Calculated properties

DFT (LDA) gives Nb$_2$GeAs (No. 194) a mean density of states in a window of roughly ±0.2 eV centred on E$_F$ of 0.562 states/eV per atom. PET-OMat-S (machine-learned potential) gives marcasite-type NiAs$_2$ (+3.6% strain along [010], no Poisson relaxation) a lowest zone-center optical phonon frequency (negative if imaginary) of 113.9 cm^-1. DFT-PBE predicts that WHfS$_4$ (No. 82) has a ΔE$_f$ of -0.56 eV atom⁻¹. MACE-MPA-0 (machine-learned potential) gives HfZrO4 (P21) (-1.5% biaxial strain in the (010) plane) a strain energy per atom of 7.268 meV/atom and an average in-plane stress (tensile positive) of -6.888 GPa. DFT-PBE gives Zr$_3$N$_4$ (No. 227) an incompressibility of 204 GPa. As measured, Zr3N4 (I-43d) has a bulk modulus of 213 GPa (equation of state). SCAN gives MoReTe$_4$ (No. 187) (under 6 GPa pressure) a mean density of states in a window of roughly ±0.2 eV centred on E$_F$ of 0.530 states/eV per atom. HSEsol predicts that InS (No. 160) (cell parameters taken from InSe) has a calculated minimum vertical band gap of 0.930 eV. Experimentally, unstrained InS (Pnnm) has a smallest direct gap of 2.44 eV (single crystal, 300 K, optical measurements). DFT-r2SCAN predicts that ordered Al$_{0.25}$In$_{0.75}$Sb (No. 215) has a ΔE$_f$ of -0.24 eV atom⁻¹. DFT-PBEsol predicts that ordered HgS$_{0.5}$Se$_{0.5}$ (No. 156) (biaxially strained by +2% in the (0001) plane) has a strain component in the direction normal to (0001) of -1.751 %. DFT-PBEsol predicts that LiCu$_2$F$_5$ (No. 63) (uniaxial strain ∥ [001]: +1.2%) has a net magnetic moment μ of 0.25 μ_B/atom. DFT-PBEsol gives C (No. 166) (R-3m starting geometry (form 1)) a calculated E$_{gap}$ of 0.00 eV. In the lab, C (diamond, Fd-3m) shows a band gap of 5.45 eV. DFT-PBEsol gives InAl$_4$P$_2$As$_3$ (No. 160) (uniaxial strain ∥ [0001]: +1%) a mean ε$_{trans}$ of -0.217 %. DFT-PBE gives ScInGe (No. 216) a ΔE$_f$ of 0.12 eV atom⁻¹. MACE-MPA-0 (machine-learned potential) gives Ag$_2$NiSn (No. 216) a cell volume per atom of 17.1 Å³ per atom. GFN1-xTB (tight binding) gives NbS$_2$ (No. 164) (biaxially strained by +3% in the (0001) plane) a cell volume per atom of 16.0 Å³ per atom. DFT-r2SCAN gives HfTa$_3$O$_8$ (No. 12) (cell parameters taken from HfTi$_3$O$_8$) a calculated E$_{gap}$ of 0.00 eV.